Within MACE-MPA-0 (machine-learned potential), Co2InSb in C2/m is found to have a volume per atom of 17 Å3/atom.
A (112̄0) slab of ordered In₀.₅Ga₀.₅N in P3m1 (film thickness 6.7 Å) was studied in PBEsol, where its average nearest-neighbor distance equals 1.942 angstrom, its slab thickness between the outermost nuclei equals 5.347 angstrom and its shortest interatomic distance equals 1.849 angstrom.
Within LDA, a sheet of NbWS4 in Cm (2 layers) is found to have a work function Φ of 6.1 eV.
CNNb₂ in R3̄m was studied in PET-OMAD-S (machine-learned potential), where its formation energy equals -1.0 eV per atom.
A S_N center in AgNO₂ in Imm2 (1 out of 8) was studied in vdW-DF-cx, where its net magnetic moment of the simulation cell (spin only) equals 0.999 Bohr magnetons and its largest on-site spin moment equals 0.265 Bohr magnetons.
Within PBEsol, C₃GeSi₃Sn in P3m1 (remark: without LO-TO splitting) is found to have an ω_max(Γ) of 803 cm⁻¹.
Within HSE06@PBE, ordered In₀.₅Ga₀.₅Se in P6₃mc is found to have a computed band gap of 1.1 eV.
the scandium gallium fluoride ScGaF₆ in R3̄ was studied in LDA, where its Debye temperature ΘD from the average sound velocity equals 419.9 K.
A (112̄0) slab of titanium tantalum carbide TiTaC in R3m (film thickness 7.7 Å) was studied in PBEsol, where its average nearest-neighbor distance equals 2.076 angstrom, its slab thickness between the outermost nuclei equals 6.153 angstrom and its shortest interatomic distance equals 2.027 angstrom.
Within r²SCAN, BaCl₃Mg₂P₃Sr₃ in Cm (remark: doubtful) is found to have an electron effective mass m* of 0.36 m_0.
Measurements on I2Mg (P-3m1) find a volume of 34.18 Å³/atom (150 K, diffraction). Within r2SCAN+D3(BJ), CdI2-type I₂Mg is found to have a volume per atom of 34 Å3/atom.
Mo₃Se₅Te in Cm was studied in r²SCAN, where its computed lowest direct band-gap energy E_dir equals 1.461 eV.
Within PET-OMAD-S (machine-learned potential), a (100) slab of lautite (AsCuS) in Pnma (film thickness 17.1 Å) is found to have an E_surf of 0.4 J/m².
In3PAsSb in Cm was studied in PBE, where its computed band gap equals 0.0 eV.
A (100) slab of titanium silicide TiSi in Cmmm (film thickness 10.8 Å) was studied in PBEsol, where its average nearest-neighbor distance equals 2.609 angstrom, its slab thickness between the outermost nuclei equals 9.090 angstrom and its shortest interatomic distance equals 2.585 angstrom.
Within MACE-MPA-0 (machine-learned potential), an Oᵢ⁰ center in hafnium nitride HfN in P6₃/mmc (36-atom supercell at -3% equibiaxial strain parallel to (0001), Hf-rich growth conditions) is found to have an energy of formation of -0.1 eV.
When bulk BPS4 (alloy, Ibam) is measured, the band gap is 3.3 eV (UV-vis-NIR spectroscopy). Within PW91, a (100) slab of BPS₄ in I4̄ (film thickness 5.3 Å) is found to have a computed lowest direct band-gap energy E_dir of 2.554 eV.
An isolated sheet of MoS₂Te₂W in Cm (3-layer) was studied in PET-OMAD-S+D3(BJ) (machine-learned potential), where its cleavage energy equals 1.2 J/m².
A sheet of CrSiTe3 in R-3 (2 layers) was studied in PBE+D3(BJ), where its E_vac − E_CBM equals 4.5 eV.
Within PBEsol, a (110) slab of rock-salt LaSe (film thickness 12.7 Å) is found to have a near-Fermi-level density of states (DOS, window half-width ≈ 0.2 eV) of 0.518 states/eV per atom.
Within AM05, CoNiGeSi in Pmc21 is found to have a near-Fermi-level density of states (DOS, window half-width ≈ 0.2 eV) of 0.371 states/eV per atom.
Experiment gives C (Fd-3m) a band gap of 5.5 eV (diamond). Within PBEsol, diamond (C) is found to have a computed band gap of 4.0 eV.
Within PBEsol, a Sb_P center in strontium cobalt phosphide SrCo₂P₂ in I4/mmm (25% Sb-doped) is found to have a lattice parameter a of 3.841 angstrom, a lattice parameter c of 11.70 angstrom, an average bond length at the dopant site (4 nearest neighbors) of 2.466 angstrom and a lattice volume change on a per-atom basis of 8.596 %.
Experiment gives CdSe (wurtzite, P63mc) an ionisation energy of 6.62 eV (photothreshold). A (101̄0) slab of hexagonal CdSe (film thickness 3.8 Å) was studied in HSE06+D3(BJ), where its ionization energy equals 6.2 eV.